{"formula": "VNbSiGe", "sg": "Pmm2", "case": "on the lattice of TiNbSiGe", "xc": "LDA", "average DOS within approximately ±0.2 eV of the Fermi level [states/eV per atom]": 0.737, "average Fermi velocity [10⁵ m/s]": 4.392}
{"formula": "Ti2PtRuSi2", "sg": "Pmn21", "xc": "PBEsol", "computed bandgap energy [eV]": 0.00}
{"formula": "Ti3Sb", "sg": "Cmcm", "xc": "PBEsol", "average DOS within approximately ±0.2 eV of the Fermi level [states/eV per atom]": 1.141, "isotropic shear modulus μ (Hill approximation) [GPa]": 30.09, "Young's modulus E in the Hill approximation [GPa]": 83.85, "Voigt-Reuss-Hill Poisson ratio ν_VRH": 0.393, "aggregate compressional wave velocity V_P [km/s]": 5.154, "polycrystalline shear wave velocity [km/s]": 2.161}
{"formula": "PtRu3", "sg": "Pm-3m", "xc": "LDA", "atomic volume [A^3/atom]": 13.5}
{"formula": "Co3InN", "sg": "Pm-3m", "case": "on the lattice of Co3PdN", "xc": "HSE06", "average DOS within approximately ±0.2 eV of the Fermi level [states/eV per atom]": 0.162, "spin polarization near E_F [%]": -32.68, "largest on-site spin moment [Bohr magnetons]": 1.152}
{"formula": "MgZn4Se2Te3", "sg": "I-4m2", "case": "ε = +2.4% along [001], all other strain components zero", "xc": "HSE06", "avg. NN distance r_NN [Å]": 2.609, "minimum first-shell coordination distance d_min of Mg [Å]": 2.610, "longest Mg–X distance (X = first-shell neighbor) [Å]": 2.610}
{"formula": "YSc4GaN6", "sg": "P-3m1", "case": "in the unit cell of YSc4InN6", "xc": "r2SCAN", "avg. NN distance r_NN [Å]": 2.289, "average of the 6 shortest interatomic distances from the Ga site [Å]": 2.234}
{"formula": "MgAl2O4", "sg": "R3m", "xc": "GAM", "atomic volume [A^3/atom]": 9.7, "measured": "MgAl2O4 (Fd-3m): volume 9.87 Å³/atom (diffraction)"}
{"formula": "InGa3P3As", "sg": "R3m", "xc": "PET-OMAD-S (machine-learned potential)", "atomic volume [A^3/atom]": 22.1}
{"formula": "HfTi3Mo2Pt2", "sg": "I4mm", "xc": "r2SCAN", "average DOS within approximately ±0.4 eV of the Fermi level [states/eV per atom]": 0.649, "highest Gamma-point phonon wavenumber of the calculated cell [1/cm]": 298.1, "mixing energy relative to Hf2MoPt and Ti2MoPt in the P4/mmm structure [meV/atom]": 17.35}
{"formula": "InAl4N5", "sg": "R-3m", "xc": "PET-MAD-S 1.6+D3(BJ) (machine-learned potential)", "atomic volume [A^3/atom]": 9.0}
{"formula": "AgCuGa2S2Te2", "sg": "C2", "xc": "LDA", "formation energy from the elements [eV atom⁻¹]": -0.40}
{"formula": "La2CuNi2", "sg": "Immm", "xc": "PET-OMat-S (machine-learned potential)", "isotropic shear modulus μ (Hill approximation) [GPa]": 20.36, "Young's modulus E in the Hill approximation [GPa]": 56.08, "Voigt-Reuss-Hill Poisson ratio ν_VRH": 0.377, "aggregate compressional wave velocity V_P [km/s]": 3.660, "polycrystalline shear wave velocity [km/s]": 1.625, "θ_D^el [K]": 201.9}
{"formula": "SrAs3", "sg": "C2/m", "xc": "vdW-DF2", "formation energy from the elements [eV atom⁻¹]": -0.58}
{"formula": "LiAlTe2", "sg": "P-3m1", "xc": "r2SCAN", "directional harmonic mean hole mass ⟨1/m_h*⟩⁻¹ [m0]": 0.356}
{"formula": "fluorite-type SrF2", "case": "relaxed from Pnma", "xc": "RPA@r2SCAN", "remark": "doubtful: a label or description may not fit the structure that was computed", "energy difference ΔE with respect to the fluorite structure [meV/atom]": 0.230}
{"formula": "CsCl-type RuSi", "sg": "Pm-3m", "case": "[110]–[001] shear strain: +1.12%", "xc": "HSE06", "average DOS within approximately ±0.2 eV of the Fermi level [states/eV per atom]": 0.127, "strain energy [meV/atom]": 0.418, "shear stress component [GPa]": 0.992}
{"formula": "cubic BN", "case": "uniaxial strain ε = +1% along [001]", "xc": "r2SCAN", "strain energy [meV/atom]": 1.395, "σ (uniaxial, tension positive) [GPa]": 7.623}
{"formula": "Mg6Hf2ZrIn3", "sg": "C2/m", "xc": "r2SCAN", "ρ [g cm⁻³]": 6.142, "avg. NN distance r_NN [Å]": 3.060, "lattice parameter along the a axis [Å]": 10.90, "length of lattice vector b [Å]": 6.126, "c lattice constant [Å]": 7.604, "β angle of the conventional unit cell [deg]": 92.08}
{"formula": "BeCN2", "sg": "I-4m2", "case": "at p = 2.5 GPa", "xc": "r2SCAN", "minimum optical phonon frequency ω_min at the Γ point (imaginary modes negative) [1/cm]": 365.2}
{"formula": "HfZr3N", "sg": "Pm-3m", "xc": "SCAN", "average DOS within approximately ±0.2 eV of the Fermi level [states/eV per atom]": 0.837}
{"formula": "Lu2PdAg", "sg": "P4/mmm", "case": "uniaxial strain ε = +0.5% along [110]", "xc": "LDA", "remark": "doubtful", "average DOS within approximately ±0.2 eV of the Fermi level [states/eV per atom]": 0.579, "average Fermi velocity [10⁵ m/s]": 6.466}
{"formula": "TiTaPdAl3", "sg": "Amm2", "xc": "HSE06", "average DOS within approximately ±0.2 eV of the Fermi level [states/eV per atom]": 0.280}
{"formula": "AgTeF6", "sg": "Fm-3m", "xc": "PBEsol", "average DOS within approximately ±0.2 eV of the Fermi level [states/eV per atom]": 0.161}
{"formula": "LiSH", "sg": "Ama2", "xc": "HSE06", "atomic volume [A^3/atom]": 15.8, "measured": "volume 15.90 Å³/atom (diffraction)"}
{"formula": "YTaO4", "sg": "I-4m2", "xc": "PBEsol", "minimum optical phonon frequency ω_min at the Γ point (imaginary modes negative) [1/cm]": -37.04, "average high-frequency dielectric constant": 4.470, "isotropically averaged refractive index n(λ → ∞)": 2.114, "birefringence n_∥ − n_⊥ relative to the optic axis": -0.109}
{"formula": "TaNb2N3", "sg": "R32", "xc": "PET-OMAD-S (machine-learned potential)", "remark": "without LO-TO splitting", "ω_max(Γ) [1/cm]": 546}
{"formula": "InGaAl2P4", "sg": "P-4m2", "xc": "r2SCAN", "atomic volume [A^3/atom]": 21.6}
{"formula": "Ti4RuPd", "sg": "P4/mmm", "case": "(001) biaxial strain, ε = -3%", "xc": "HISS", "minimum optical phonon frequency ω_min at the Γ point (imaginary modes negative) [1/cm]": 96.62}
{"formula": "Zr2MoN", "sg": "Immm", "xc": "PBEsol", "computed bandgap energy [eV]": 0.00}
{"formula": "Hf6N2O", "sg": "P-31m", "xc": "MACE-MPA-0 (machine-learned potential)", "minimum optical phonon frequency ω_min at the Γ point (imaginary modes negative) [1/cm]": 86.63}
{"formula": "PdPtAgS3", "sg": "C2/m", "xc": "r2SCAN", "formation energy from the elements [eV atom⁻¹]": -0.40}